Computed values

| Compound | Space group | System | experimental value | Method | Remark | Result |
|---|---|---|---|---|---|---|
| Mg4ZnO5 | Immm | - | - | SevenNet-l3i5+D3(BJ) (machine-learned potential) | - | VRH shear modulus G 98.84 GPa; E_VRH 244.8 GPa; ν_VRH 0.238; longitudinal sound speed in the polycrystalline material 8.215 km/s; shear sound speed (polycrystalline) 4.814 km/s; Debye temperature Θ_D from the average sound velocity 751.7 K |
| wurtzite GaN | P63mc | - | highest zone-centre phonon 692 cm⁻¹ (300 K, inelastic x-ray scattering) | DFT-r2SCAN | without LO-TO splitting | highest phonon wavenumber at q = 0 (without LO–TO splitting) 695 cm-1 |
| In2Ga6Te3Se5 | P3m1 | - | - | r2SCAN+D3(BJ) | - | mean atomic volume 28.0 Å3/atom |
| GeSiO4 | I-4m2 | constrained to the SnSiO4 lattice | - | GW (G0W0@PBE) | - | computed direct band gap 4.115 eV |
| FeCl3 | - | 2D sheet | - | DFT-r2SCAN | - | IP 7.88 eV |
| tetragonal LiH2N | - | (110) plane strained biaxially by -4.5%, remaining dimensions unchanged | - | DFT-r2SCAN | doubtful: two programs disagree under PBEsol | direction-averaged hole mass m_h (harmonic mean) 4.318 m0 |
| SrO2 | Fm-3m | pressure: 4 GPa | - | DFT-HSE06 | - | computed energy band gap 0.00 eV |
| In5AlN6 | P3m1 | - | - | DFT-PBE | doubtful: it includes the strain energy of another functional's geometry | enthalpy of formation -0.07 eV per atom |
| Ag2Ni3Sn2 | C2/m | +0.75% uniaxial strain along [010] | - | DFT-PBE | - | cell length a 11.94 angstrom; b-axis lattice constant 4.087 angstrom; lattice constant c 5.399 angstrom; density ρ 8.445 g/cc; nearest-neighbor distance averaged over all atoms 2.594 angstrom; shortest bond length from Ag to its first coordination sphere 2.654 angstrom |
| WC | P63mc | constrained to the WN lattice | - | PET-MAD-S 1.6 (machine-learned potential) | - | single-crystal elastic constant C44 5.99 GPa |
| InGaN2 | P3m1 | P3m1 order with 25% unlike pairs | In0.5Ga0.5N (alloy, wurtzite, P63mc): band gap 1.75 eV (film, 295 K, optical absorption) | DFT-PBE | - | computed energy band gap 0.41 eV |
| LuInGa2O6 | Cm | - | - | SevenNet-l3i5 (machine-learned potential) | - | enthalpy of formation -2.15 eV per atom |